Simulation summary

H1 I2 Rb3 (space group P4/mmm) by PET-OMat-S+D3(BJ) (machine-learned potential) (remark: without LO-TO splitting) → ω$_{max}$(Γ) 555 cm-1
Bi1 Li6 Sb1 (space group R-3m), +1% biaxial strain in the (0001) plane, other dimensions held by DFT (r2SCAN) → avg. NN distance r$_{NN}$ 2.843 Å
stishovite (silica), +2.25% shear strain between [001] and [110] by DFT-PBE (remark: doubtful: the differences between the cells may be largely numerical noise or rounding) → electron effective mass 0.42 m_e [lab value: SiO2 (amorphous): electron mass 0.5 m_e (film, tunnelling effective mass, thermally grown thin oxide, Fowler-Nordheim tunnelling)]
NbN (space group Fm-3m) by r²SCAN+rVV10 (remark: doubtful) → average DOS within approximately ±0.2 eV of the Fermi level 0.428 states/eV per atom
Au1 Ge2 Pd1 Zn2 (space group R3m) by DFT-PBEsol → average volume per atom 18 Å³/atom
CdZnSe2 (space group P3m1) by DFT-PBE → D$_{calc}$ 5.219 g/cm³, avg. NN distance r$_{NN}$ 2.539 Å, lattice parameter a 4.210 Å, unit-cell edge length c 6.959 Å, ⟨d⟩ from the Se site to its 4 NNs 2.591 Å
Fe1 Ni1 (space group R-3m) by optB88-vdW → magnetization M 1.6 Bohr magnetons per atom [lab value: Fe1 Ni1 (alloy, Fm-3m): saturation moment per atom 1.64 μB (magnetic induction)]
Co1 Mg1 O2 (space group Cm), -1% biaxial strain in the (100) plane by rigid-ion Morse (force field) → strain-induced change in total energy 0.854 meV/atom, average in-plane stress (tensile positive) -1.130 GPa
rock-salt gallium arsenide by DFT (LDA) → bulk modulus K 88 GPa [lab value: GaAs (zincblende, F-43m): bulk modulus 74.8 GPa]
Ca1 P2 Zn2 (space group P-3m1), +1.5% biaxial strain in the (11-20) plane by DFT-PBEsol → average volume per atom 19 Å³/atom [lab value: unstrained Ca1 P2 Zn2 (P-3m1): volume 19.31 Å³/atom (diffraction)]
ordered Ge$_{0.75}$Si$_{0.25}$ (space group P3m1), +5.4% shear strain between [1-100] and [0001] by DFT-PBE (remark: without LO-TO splitting) → ω$_{max}$(Γ) 383 cm-1
Ag1 W6 (space group Fmmm), +0.8% biaxial strain in the (100) plane by DFT-PBEsol → lattice parameter a 3.134 Å, b lattice parameter 4.472 Å, unit-cell edge length c 31.97 Å, D$_{calc}$ 17.96 g/cm³, avg. NN distance r$_{NN}$ 2.718 Å, d$_{min}$(Ag–first shell) 2.730 Å
Co2 Fe1 Ni4 Pd1 (space group P-4m2) by EAM (force field) → G$_{H}$ 61.84 GPa, isotropic Young's modulus in the Voigt–Reuss–Hill (VRH) scheme 164.5 GPa, elastic stiffness constant C$_{11}$ 205.7 GPa, elastic stiffness constant C$_{12}$ 136.1 GPa, elastic stiffness constant C$_{13}$ 142.6 GPa, elastic stiffness constant C$_{33}$ 196.6 GPa
B2NP (space group P3m1) by DFT-PBEsol → ΔE$_{f}$ -0.3 eV per atom
Ge1 Hf1 N8 Si4 (space group I-4) by GFN1-xTB (tight binding) → average volume per atom 11 Å³/atom
As3 N5 (space group Imm2), -2.4% biaxial strain in the (100) plane by DFT (r2SCAN) → calculated band-gap energy 1.6 eV